Simulation summary

## CdVO₃ [No. 65]
GGA-PBEsol results
remark: without LO-TO splitting
highest-frequency Γ mode without LO–TO splitting: 858 1/cm

## As4PI [P4mm]
rev-vdW-DF2 results
remark: doubtful
average DOS within approximately ±0.2 eV of the Fermi level: 0.462 states/eV per atom

## BiAlO₃ [No. 140]
MACE-MPA-0 (machine-learned potential) results
formation energy: -2.20 eV/atom

## ScInN₂ [No. 12], biaxial ε_∥ = +1%, (001) plane
GGA-PBEsol results
maximum distance from In to its first-shell neighbors: 2.343 Å
ε_⊥ (normal to the (001) plane): -0.819 %

## Zn2SnO4 [I-42d]
HSE06@PBE results
calculated direct band gap: 2.613 eV

## CdZnO2 [P-4m2], +1.5% shear strain between [110] and [001]
WC results
remark: without LO-TO splitting
highest-frequency Γ mode without LO–TO splitting: 511 1/cm

## ZnHgSTe [P4/mmm]
r2SCAN meta-GGA results
volume: 22.8 Å³ per atom

## SnSiGe₂ [No. 115], ε_[100] = -1%, uniaxial
HSE06 hybrid DFT results
remark: doubtful: the step to a band edge, which was taken from another method's bands, may not hold here
calculated band-gap energy: 0.60 eV

## WC-type TaC
MACE-MPA-0 (machine-learned potential) results
remark: without LO-TO splitting
highest-frequency Γ mode without LO–TO splitting: 385 1/cm

## cuprostibite (Cu₂Sb), biaxial ε_∥ = +1.5%, (001) plane
DFT-LDA results
calculated band-gap energy: 0.00 eV
experimental value: unstrained Cu2Sb (P4/nmm): band gap 0 eV (a metal, no gap)

## InGaSTe [Pm], +2.4% biaxial strain in the (001) plane, other dimensions held
GGA-PBE results
calculated band-gap energy: 0.80 eV

## PtPdSe3S [P21], -3% uniaxial strain along [010]
HSE06@PBE results
calculated direct band gap: 1.644 eV

## Mo₂HfTiO₈ [No. 71]
GGA-PBEsol results
volume: 11.3 Å³ per atom

## PbFCl-type BaFCl
r2SCAN meta-GGA results
lowest ω_opt(Γ) (< 0 if imaginary): 82.51 1/cm

## Bi4S3Te3, sheet, +3% uniaxial strain in its plane, at right angles to a shortest lattice vector, other dimensions held
DFT-LDA results
remark: doubtful
electron affinity (EA): 4.76 eV

## WCrO₆ [No. 123]
PET-OMat-S (machine-learned potential) results
remark: without LO-TO splitting
highest-frequency Γ mode without LO–TO splitting: 692 1/cm

## Sn3CGe2 [I-4m2]
optB88-vdW results
remark: doubtful: it includes the strain energy of another functional's geometry
formation energy: 0.45 eV/atom

## Al₄P₃Sb [No. 160], ε_[0001] = -2%, uniaxial
GGA-PBE results
remark: doubtful: the gap is so narrow that the bands may be inverted
directional harmonic mean hole mass ⟨1/m_h*⟩⁻¹: 0.283 m_e

## GeSn₂N₄ [No. 11]
MACE-MPA-0 (machine-learned potential) results
volume: 15.5 Å³ per atom

## SrPbRu₂O₆ [No. 121], biaxial ε_∥ = +2%, (110) plane
GGA-PBEsol results
average DOS within approximately ±0.2 eV of the Fermi level: 0.553 states/eV per atom
degree of spin polarisation around E_F: -25.09 %
highest spin moment of any atom: 0.822 Bohr magnetons
total energy per atom referenced to zero strain: 9.292 meV atom⁻¹
average in-plane normal stress (+ tensile, − compressive): 6.133 GPa

## CdMn2Te3 [P-3m1]
GGA-PBEsol results
average DOS within approximately ±0.4 eV of the Fermi level: 0.320 states/eV per atom
highest spin moment of any atom: 4.003 Bohr magnetons

## HfZrO₄ [No. 115], biaxial ε_∥ = +2.4%, (001) plane
GGA-PBE results
ε_⊥ (normal to the (001) plane): -0.834 %

## TiSi [No. 65], pressure: 2.5 GPa
GGA-PBEsol results
unit cell dimension a: 3.614 Å
lattice parameter b: 4.065 Å
c lattice constant: 3.773 Å
ρ: 4.550 g/cc
average nearest-neighbour interatomic distance: 2.612 Å
minimum distance from Si to its nearest neighbors: 2.612 Å
experimental value: TiSi (FeB type, Pnma) at ambient pressure: density 4.34 g/cm³

## half-Heusler LuNiBi
GGA-PBEsol results
lowest ω_opt(Γ) (< 0 if imaginary): 134.3 1/cm

## Nb₃W₃PtAl [No. 146]
PW91 results
volume: 16.7 Å³ per atom

## RuCo₅ [No. 10]
r2SCAN meta-GGA results
calculated band-gap energy: 0.00 eV

## WMo₇N₈ [No. 156]
MACE-MPA-0 (machine-learned potential) results
remark: without LO-TO splitting
highest-frequency Γ mode without LO–TO splitting: 660 1/cm

## SnGeSi₂P₄ [No. 82]
GGA-PBE results
volume: 21.0 Å³ per atom

## Ti₆BSi₂ [No. 189]
r2SCAN meta-GGA results
volume: 14.6 Å³ per atom
experimental value: volume 14.86 Å³/atom (diffraction)

## Ge₂S₃Se [No. 156], same cell size and shape as Sn₂S₃Se
PBE+D3(BJ) results
remark: without LO-TO splitting
highest-frequency Γ mode without LO–TO splitting: 339 1/cm

## NiCoAl [No. 216]
GGA-PBEsol results
net spin moment: 0.36 Bohr magnetons per atom

## Rh₃Cu [No. 47]
GGA-PBEsol results
formation energy: 0.06 eV/atom